HSEsol predicts that Mg2Pb [Fm-3m] has a compression modulus of 44 GPa. As measured, Mg2Pb (Fm-3m) has a bulk modulus of 38.6 GPa.
r2SCAN0 gives Tl3AsSe3 (thallium arsenic selenide) [R3m] a compression modulus of 18 GPa.
rVV10 gives Pb (metallic lead) [Fm-3m] a compression modulus of 41 GPa. Experiment gives it a bulk modulus of 46 GPa (fcc, 298 K).
r2SCAN+D4 predicts that Th3P4-type La3S4 has a compression modulus of 82 GPa. Measurements on it find a bulk modulus of 74 GPa.
rVV10 predicts that fcc calcium [Fm-3m] has a compression modulus of 18 GPa. Experimentally, Ca (Fm-3m) has a bulk modulus of 17 GPa (fcc).
optB86b-vdW predicts that rock-salt niobium mononitride has a compression modulus of 322 GPa. Experiment gives it a bulk modulus of 348 GPa.
revPBE predicts that LiH [Fm-3m] has a compression modulus of 34 GPa. When LiH (Fm-3m) is measured, the bulk modulus is 31.95 GPa (single crystal, 298 K, natural Li isotopes, adiabatic).
PBE+D3 predicts that YLF (lithium yttrium fluoride) has a compression modulus of 83 GPa. In experiments on it, the bulk modulus is 81 GPa.
r2SCAN0 gives C15 Al2Ca [Fd-3m] a compression modulus of 61 GPa. As measured, it has a bulk modulus of 47 GPa.
optB88-vdW gives PbFeO4B [Pnma] a compression modulus of 75 GPa.
vdW-DF-cx gives alpha-cesium lead trichloride a compression modulus of 24 GPa. Experimentally, it has a bulk modulus of 20.5 GPa (cubic perovskite, 323 K, adiabatic, from single-crystal constants, pulse ultrasonic elastic constants).
rev-vdW-DF2 predicts that smithsonite (zinc carbonate) has a compression modulus of 124 GPa. When it is measured, the bulk modulus is 124 GPa (compression equation of state).
LDA gives tungsten boride (W5B21) [P6_3/m] a compression modulus of 306 GPa.
GGA-PBE predicts that half-Heusler titanium nickel tin [F-43m] has a compression modulus of 125 GPa. As measured, it has a bulk modulus of 124.9 GPa.
RPBE, Reuss's bound, as under hydrostatic pressure predicts that BaZnF4 [Cmc21] has a compression modulus of 47 GPa.
rVV10 predicts that NaMnF3 (sodium manganese trifluoride) [Pnma] has a compression modulus of 66 GPa.
vdW-DF3-opt2 predicts that chalcopyrite CuAlS2 [I-42d] has a compression modulus of 85 GPa. As measured, it has a bulk modulus of 94 GPa (chalcopyrite).
LDA predicts that Cr2GaC (chromium gallium carbide) [P6_3/mmc] has a compression modulus of 217 GPa. Measurements on it find a bulk modulus of 188 GPa (powder, synchrotron XRD in a diamond anvil cell to 50 GPa).
PBE0 gives olivine-type beryllium aluminum oxide a compression modulus of 238 GPa. As measured, BeAl2O4 (Pnma) has a bulk modulus of 242 GPa (olivine, single crystal, 300 K, isothermal, K' fixed at 4, natural sample, high-pressure X-ray diffraction).
BEEF-vdW predicts that TmPO4 (thulium orthophosphate) [I4_1/amd] has a compression modulus of 140 GPa. Experimentally, it has a bulk modulus of 144 GPa (zircon, 300 K, high-pressure XRD).
PET-MAD, Reuss's bound at 300 K, on a structure that the potential relaxed and DFT didn't gives TiBaSi3O9 [P-6c2] a compression modulus of 110 GPa. Experimentally, it has a bulk modulus of 117.9 GPa (benitoite, low-pressure hexagonal, single crystal, single-crystal X-ray diffraction compression).
BLYP predicts that Ce7Ni3 [P63mc] has a compression modulus of 33 GPa. When it is measured, the bulk modulus is 24.6 GPa (298 K, isothermal).
AM05 predicts that colquiriite lithium calcium hexafluoroaluminate has a compression modulus of 67 GPa.
GGA-PBEsol gives monoclinic lanthanum orthophosphate a compression modulus of 114 GPa. Measurements on it find a bulk modulus of 117 GPa (polycrystal).